compound & symmetry & system & functional & result & observed \\
\hline
Co2CaKN2 & P-4m2 & double counting: fixed, kelvin: 600 & PBEsol+DMFT at 600 K with a fixed double counting & magnetic-ion character at the poorer band edge in DMFT, set to 0 if gapless or if a wide band determines the gap 0.0 % & - \\
Bi3CuY2Sm3 & P6_3/mcm & - & r2SCAN & calculated density 8.76 g/cm³; decomposition energy ΔEd (compound minus competing phases) 56 meV per atom; electronic DOS g(EF) 0.74 per eV per atom & - \\
AuAgCs2Cl6 & P-1 & - & HSE06 & calculated bandgap 2.1 eV & - \\
NbBiO4 & Cmc2_1 & - & HSE06 & calculated min. direct gap 3.90 eV & NbBiO4 (P-1): optical gap = 3.36 eV (at an unstated temperature, by diffuse reflectance, on a polycrystal) \\
CoFeLaB2 & I-4m2 & - & r2SCAN & incompressibility 141 GPa & - \\
Hf2NbO6Br & Pm & - & r2SCAN+rVV10 & calculated density 6.74 g/cm³; decomposition energy ΔEd (compound minus competing phases) 90 meV per atom; cohesive energy 7.05 eV per atom & - \\
Cu2KTe2 & R3m & no spin & r2SCAN & enthalpy of formation -0.5 eV per atom & - \\
TiTa2Os3Si3 & Ima2 & - & PBE & enthalpy of formation -0.6 eV per atom & - \\
Heusler InNi2Mg & - & - & r2SCAN & calculated density 7.44 g/cm³; cohesive energy 3.54 eV per atom; electronic DOS g(EF) 0.57 per eV per atom & - \\
Re2LiO6 & P4_2/mnm & - & r2SCAN & mean atomic volume 10 Å^3/atom & - \\
Na2AcBiO4 & C2 & - & r2SCAN & calculated bandgap 2.8 eV & - \\
MoZnO4 & Fd-3m & - & a learned potential, quasi-harmonic to first order, on a structure that the potential relaxed and DFT didn't & mean linear thermal expansivity at room temperature calculated with a machine-learned force field (MLFF) -1.5 ×10⁻⁶ K⁻¹; average coefficient of linear thermal expansion between 300 and 1000 K from a machine-learned interatomic potential -0.6 ×10⁻⁶ K⁻¹; average Grüneisen parameter at room temperature from a machine-learning potential -0.25; (∂P/∂T)_V at room temperature from a machine-learned interatomic potential -0.59 MPa/K; linear thermal expansion coefficient along the a axis at room temperature from a machine-learning potential -1.5 ×10⁻⁶ K⁻¹; MLIP-predicted axial thermal expansion coefficient αb at room temperature -1.5 ×10⁻⁶ K⁻¹ & - \\